First-principles data

When LaGdB12 (Fm-3m) is calculated with PBEsol, the average DOS within approximately ±0.4 eV of the Fermi level is 0.364 states/eV per atom, the DOS spin polarization near EF is -68.57 % and the maximum local spin moment is 6.620 Bohr magnetons.

We ran LDA on monoclinic Al₃InB₂N₆ (Cm) and found that its formation energy per atom is -1.13 eV atom⁻¹.

When an isolated sheet of Bi₂SeTe₂ (+2% uniaxial strain in its plane, at right angles to a shortest lattice vector, other dimensions held) is calculated with HSE06@PBE (remark: doubtful), the conduction band minimum below the vacuum level is 4.86 eV.

When MoWS2Se2 (alloy, P63/mmc) is measured, the optical gap is 1.74 eV (nanostructure, UV-Vis absorbance). When monoclinic MoWS₂Se₂ (Pm) is calculated with PBEsol, the theoretical energy band gap is 0.70 eV.

We ran HSEsol on a sheet of GeSe (-1% biaxial strain in its plane) and found that its conduction band minimum below the vacuum level is 3.21 eV.

We ran rigid-ion Morse (force field) on trigonal ZnMgO₂ (P3m1) (+1.5% biaxial strain in the (0001) plane) and found that its atomic volume is 11.9 Å3/atom.

We ran PBEsol on trigonal ZnAgLaAs₂ (P3m1) and found that its theoretical smallest direct gap is 0.248 eV.

When TiBaO3 (P4mm) is measured, the formation enthalpy is -1647 kJ/mol (298 K). We ran PW91 on cubic perovskite TiBaO₃ and found that its formation energy per atom is -3.20 eV atom⁻¹.

When tetragonal TiAl₂PbO₆ (P4/mmm) is calculated with PBEsol, the atomic volume is 9.9 Å3/atom.

We ran PBE on hexagonal perovskite MgCsCl₃ (-4.5% biaxial strain in the (0001) plane) (remark: without LO-TO splitting) and found that its maximum zone-center phonon frequency (no LO-TO splitting) is 367 cm-1.

When hexagonal Ni₄GeSn (P-6m2) (at 2.5 GPa) is calculated with PBEsol, the atomic volume is 12.3 Å3/atom.

When tetragonal Ni₂PBr (P-4m2) is calculated with PBE, the formation energy per atom is -0.10 eV atom⁻¹.

We ran rVV10 on trigonal GeBi₃InSe₇ (P3m1) and found that its formation energy per atom is -0.38 eV atom⁻¹.

When orthorhombic HfFeCsF₇ (Cmcm) is calculated with PBE+U, the formation energy per atom is -3.53 eV atom⁻¹.

We ran PBEsol on tetragonal Al₈Fe₄Zr (I4/mmm) (spins alternating (110) planes) and found that its density is 4.932 g/cc and its mean NN distance is 2.531 Å.

When a sheet of BiSbSeTe2 (+1% biaxial strain in its plane) is calculated with RPBE (remark: doubtful), the conduction band minimum below the vacuum level is 4.60 eV.

We ran HSE06@PBE on rhombohedral MgPbSSe (R3m) (at 2 GPa) and found that its theoretical smallest direct gap is 2.835 eV.

We ran PET-OMat-S (machine-learned potential) on tetragonal Al₅P₄Bi (I-4) and found that its atomic volume is 22.8 Å3/atom.

When hexagonal TaSiC₂ (P6₃mc) (+0.75% biaxial strain in the (0001) plane) is calculated with PBEsol, the strain along the (0001) plane normal is -0.393 %.

When a sheet of SnAsSe (on the lattice of GeAsSe) is calculated with r²SCAN, the theoretical smallest direct gap is 1.929 eV.

When orthorhombic MoTiHf₂Si₄ (Pmmm) (at 6 GPa) is calculated with PBE, the first-shell Si bond distance (max.) is 2.998 Å and the (V − V0)/V0 is -4.060 %.

We ran PBEsol on Zn3SSe2 (P3m1) and found that its static dielectric constant κ is 9.9.

When In8Te2Se3S3 (Pm) (+1.5% biaxial strain in the (001) plane) is calculated with HSE06@PBE, the theoretical smallest direct gap is 0.769 eV.

When tetragonal Al₂O₂Te (I4/mmm) is calculated with MACE-MPA-0 (machine-learned potential), the lowest Γ-point phonon frequency excluding acoustic modes (imaginary reported as negative) is -78.13 cm-1.